DFT results

formula & symmetry & method & remark & result & observed \\
\hline
Pt4Zn5Ge3 & P-43m & isotropic Eliashberg theory in r2SCAN & - & superconducting temperature by isotropic Eliashberg theory in r2SCAN 3.3 K & - \\
Li$_{2}$ZrTeO$_{6}$ & R$\bar{3}$, rhombohedral & r²SCAN & - & energy of formation -2.30 eV/atom & - \\
LiMnB$_{4}$ & Immm, orthorhombic & r²SCAN & - & largest atomic moment 2.79 μB; magnetisation 0.00 T; size of the spin polarisation at Fermi level 0.0 %; lead of parallel spins over the best other order -114.6 meV per magnetic atom & - \\
gallium antimonate (GaSbO$_{4}$) & Cmmm, orthorhombic & HSE06 & - & net moment 0.00 μB/atom & - \\
Cs2BeTiO4 & Imm2 & r²SCAN & - & density 3.98 g/cm³; energy above competing phases 121 meV/atom; cohesive energy 5.24 eV/atom & - \\
LaNiPb & P-6m2 & r²SCAN & - & density 9.11 g/cm³; cohesive energy 4.25 eV/atom; states at Fermi level 0.555 per eV per atom & - \\
Sc2(CN2)3 & C2/m & r²SCAN & without LO-TO splitting & top optical phonon 2085 cm-1 & - \\
Zr2MoCd & P4/mmm & isotropic Eliashberg theory in PBEsol & - & superconducting temperature by isotropic Eliashberg theory 1.9 K & - \\
HfMoSi & P$\bar{6}$2m, hexagonal & r²SCAN & - & width of the hyperbolic range of photon energy 0.00 eV; chroma C* 2; lightness L* 75; redness a* 0.00; yellowness b* 2; least plasma energy over polarisations 2.14 eV & - \\
LaRu$_{3}$Si$_{2}$ & P6/mmm, hexagonal & r²SCAN & - & energy of formation -0.69 eV/atom & - \\
SmZr2F11 & Ibam & r²SCAN & - & electronic permittivity 2.34; lowest optical vibration 29 cm⁻¹; highest vibration at Γ, with the longitudinal shift 656 cm⁻¹; largest principal refractive index 1.54; largest principal Born charge of Zr 5.48 e & - \\
shandite-type Ni$_{3}$Sn$_{2}$S$_{2}$ & R$\bar{3}$m, rhombohedral & r²SCAN & - & volume 16.3 Å³/atom & volume = 16.25 Å³/atom (diffraction) \\
RhCuH$_{2}$ & R$\bar{3}$m, rhombohedral & PBEsol with the coupling to phonons & - & Sommerfeld coefficient γ 4.51 mJ/(mol K²) & - \\
KCrS & P4/nmm, tetragonal & HSE06 & - & calculated least direct gap 0.43 eV & - \\
Th$_{2}$Si(P$_{2}$O$_{7}$)$_{3}$ & P$\bar{3}$c1, trigonal & r²SCAN & - & density 3.67 g/cm³; energy above competing phases 27 meV/atom; cohesive energy 6.02 eV/atom & - \\
ThGe$_{2}$N$_{4}$ & I$\bar{4}$, tetragonal & r²SCAN & - & static permittivity 19.3 & - \\